- Al2TeO6 (P42/mnm): hybrid DFT (HSE06) calculated min. direct gap 4.24 eV
- PbPtF$_{6}$ (R$\bar{3}$m, No. 166): hybrid DFT (HSE06) calculated min. direct gap 4.36 eV
- Ga$_{2}$AsSeBr (Pmn2$_{1}$, No. 31): rev-vdW-DF2 interlayer sliding barrier 1.68 meV Å⁻², sliding barrier ΔE$_{slide}$ (larger value if there are two inequivalent gaps) 1.68 meV Å⁻²
- CsTlI3 (Cmcm): r2SCAN+rVV10 ΔH$_{f}$ -0.98 eV/atom
- TaCo (Pmma): DFT-PBE ΔH$_{f}$ -0.15 eV/atom
- BrF$_{3}$ (P2$_{1}$2$_{1}$2$_{1}$, No. 19): r2SCAN+rVV10 energy relative to the most stable decomposition products 7 meV atom⁻¹
- Na$_{3}$PO$_{4}$ (Cmcm, No. 63): r2SCAN, of the electrons alone, at long wavelengths optical birefringence 0.001, index of refraction 1.464; vs expt.: Na3PO4 (P-421c): refractive index = 1.493 (at 589 nm, least principal value)
- sulvanite Cu$_{3}$VS$_{4}$ (P$\bar{4}$3m, No. 215): the Bethe-Salpeter equation (on r2SCAN's bands) S$_{1}$ exciton binding energy (BSE) 0.355 eV, energy of the first non-dark singlet exciton relative to the lowest singlet 208 meV, singlet–triplet exchange splitting of the lowest exciton 75.3 meV
- NbBeB (I41md): DFT (r2SCAN) intraband plasma energy at the r2SCAN level 2.32 eV, r2SCAN resistivity of a square wire of width 8 nm at room temperature 64.5 micro-ohm cm, phonon-limited resistivity at 77 K from the Ziman formula (r2SCAN) 0.62 micro-ohm cm, temperature coefficient of the phonon-limited resistivity at room temperature 0.49 % per K, electron transport lifetime τ$_{tr}$ at room temperature (Drude model, r2SCAN) 84.8 fs, maximum-to-minimum directional resistivity ratio from the r²SCAN functional 1.12
- MoOF$_{4}$ (I4, No. 79): a switching path (energies and Berry phases in r2SCAN+D4) ideal polarisation reversal field 24.3 MV/cm
- Ba2Ge2Se5 (Pnma): r2SCAN+rVV10 volumetric mass density 5.12 g/cm³, energy relative to the most stable decomposition products -10 meV atom⁻¹, cohesion energy 4.21 eV/atom; vs expt.: Ba2Ge2Se5 (orthorhombic): density = 5.113 g/cm³ (calculated from X-ray cell)
- RbBr$_{2}$Cl (Pmc2$_{1}$, No. 26): r2SCAN+rVV10 with independent particles and HSE06's gap independent-particle electronic dielectric constant 4.31, Abbe number V$_{d}$ 6.3, variation of the optical absorption onset with polarisation 3.80 eV, theoretical maximum solar cell efficiency for a film 500 nm thick 1.8 %, absorption coefficient at 589 nm 0.00 per μm
- CsBeP (Cmcm): DFT (r2SCAN) volume per atom 38.9 Å^3/atom
- NaPb$_{3}$SbS$_{5}$ (P1, No. 1): r2SCAN+rVV10 volumetric mass density 6.07 g/cm³, energy relative to the most stable decomposition products 19 meV atom⁻¹, cohesion energy 3.57 eV/atom
- wolframite-type MgWO$_{4}$, temperature: 300: Boltzmann equation in PET-MAD, on a structure that the potential relaxed and DFT didn't Tr(κ$_{L}$)/3 at room temperature (BTE, ML interatomic potential) 6.80 W/(m K), BTE-calculated κ$_{latt}$ in the direction of easiest heat flow at room temperature (ML interatomic potential) 9.57 W/(m K), lowest principal lattice thermal conductivity (LTC) at room temperature from a phonon BTE calculation with a machine learning potential (MLP) 4.55 W/(m K), lattice thermal conductivity anisotropy ratio κ$_{max}$/κ$_{min}$ at room temperature (BTE, machine-learned potential) 2.11, mean phonon thermal conductivity κ$_{ph}$ at room temperature for isotopically pure material (Boltzmann transport, machine-learned force field) 6.86 W/(m K), average phonon linewidth as a percentage of frequency at room temperature from a BTE calculation with a machine learning potential (MLP) 1.9 %
- Cu$_{2}$MgThSe$_{4}$ (Pm, No. 6): DFT (r2SCAN) volumetric mass density 6.26 g/cm³, cohesion energy 4.32 eV/atom
- K2Ti(BO3)2 (R-3m): HSE06, on the structure from r2SCAN HSE06 electronic dielectric constant 3.30
- rhombohedral perovskite KNbO$_{3}$: DFT (r2SCAN) volume per atom 13.0 Å^3/atom; vs expt.: KNbO3 (P4mm): volume = 12.98 Å³/atom (diffraction)
- Ga$_{3}$SbO$_{7}$ (R$\bar{3}$c, No. 167): DFT (r2SCAN) ΔH$_{f}$ -1.79 eV/atom
- Hg3TaOF5 (P1): G₀W₀@r2SCAN calculated E$_{g}$,dir − E$_{g}$ (G0W0, no excitonic effects) 0.05 eV
- Mg2ScSbO6 (R3): hybrid DFT (HSE06) ΔH$_{f}$ -2.59 eV/atom
- ScNb$_{3}$In$_{2}$C$_{2}$ (P3m1, No. 156): DFT-PBEsol λ$_{ep}$⟨(ħω)²⟩ 192 meV², logarithmic average phonon frequency ω$_{log}$ 22.9 meV
- RbNaO (P4/nmm, No. 129): r2SCAN+rVV10 with independent particles and HSE06's gap, at long wavelengths independent-particle birefringence Δn in the long-wavelength limit 0.024, long-wavelength refractive index (IPA) 1.74
- Hg2SiF6 (P212121): r2SCAN+rVV10 calculated energy band gap 3.09 eV
- CaLaN$_{2}$H (R3m, No. 160): r2SCAN+rVV10 volumetric mass density 4.89 g/cm³, energy relative to the most stable decomposition products 37 meV atom⁻¹, cohesion energy 4.86 eV/atom
- Cs$_{3}$LiAg$_{2}$Te$_{3}$ (Cmcm, No. 63): r2SCAN+rVV10 volumetric mass density 5.05 g/cm³, energy relative to the most stable decomposition products 18 meV atom⁻¹, cohesion energy 2.90 eV/atom
- alpha-CaH$_{2}$: DFT (r2SCAN) total magnetic moment per atom 0.00 μB per atom
- AgNO3 (R3m): the Bethe-Salpeter equation (on r2SCAN's bands) total oscillator strength density of the lowest-lying bright exciton 0.14 per nm³, singlet–triplet exchange splitting of the lowest exciton 326.0 meV, S$_{1}$ exciton binding energy (BSE) 2.042 eV, energy of the first bright exciton relative to the lowest singlet exciton 968 meV
- WSi (P2$_{1}$3, No. 198): DFT (r2SCAN) volume per atom 14.3 Å^3/atom
- YRu$_{2}$P$_{2}$ (I4/mmm, No. 139): DFT (r2SCAN) ΔH$_{f}$ -1.13 eV/atom
- AgAlGeSe$_{4}$ (I$\bar{4}$, No. 82): an optimally tuned hybrid (PBE-based) optimally tuned short-range exact-exchange fraction 31.8 %, WF spread Ω for the orbital used to tune the hybrid 2.39 Å²
- Zr$_{6}$MoBi$_{2}$ (P$\bar{6}$2m, No. 189): DFT-PBEsol volumetric mass density 8.86 g/cm³, total density of states (TDOS) at E$_{F}$ 0.61 per eV per atom